First-principles data

[hybrid DFT (HSE06)] N8 Si6 Sr1 (Imm2, no. 44): calculated least direct gap = 4.87 eV, calculated band gap with spin-orbit coupling = 4.46 eV; vs lab value: band gap 3.6 eV (powder, diffuse reflectance edge)
[r2SCAN+U+rVV10] delafossite CuGaO2(01-12) slab: surface energy = 1.07 J/m²
[r2SCAN+rVV10] Y2CI2 (P-3c1): density = 5.34 g/cm³, energy above competing phases = 7 meV/atom, cohesive energy = 5.06 eV/atom
[DFT (r2SCAN)] Be2 N4 Si1 Sn1 (I-4, no. 82): density = 4.76 g/cm³, cohesive energy = 5.21 eV/atom
[hybrid DFT (HSE06)] PbDyCuSe3 (Pnma) (remark: 4f levels left out): calculated least direct gap = 2.14 eV, calculated band gap with spin-orbit coupling = 1.73 eV
[DFT (r2SCAN)] B1 Hf4 N3 (Pm-3m, no. 221), neutral vacancy on the N sublattice (V_{N}): change of the net moment by a vacancy = 0.00 μB
[DFT (r2SCAN)] Zr2MnIr5B2 (P4/mbm): magnetic moment = 0.00 μB per atom
[DFT-PBEsol] Ca6 Mg23(100) slab (Fm-3m, no. 225): surface energy = 0.71 J/m²
[the study of doping limits (r2SCAN+rVV10, against HSE06's band edges)] F5 Sb1 (C2/c, no. 15): n-type doping limit below the conduction-band bottom = 0.67 eV, p-type doping limit above the valence-band top = -0.05 eV
[DFT (r2SCAN)] Zr2GeO6 (C2/c): density = 5.92 g/cm³, energy above competing phases = 32 meV/atom, cohesive energy = 6.67 eV/atom
[DFT (r2SCAN)] Cu6PtO8 (Pmmm): bulk modulus = 118 GPa
[DFT (r2SCAN)] Li1 S4 Si1 Sr4(100) slab (Pban, no. 50): surface energy = 0.47 J/m²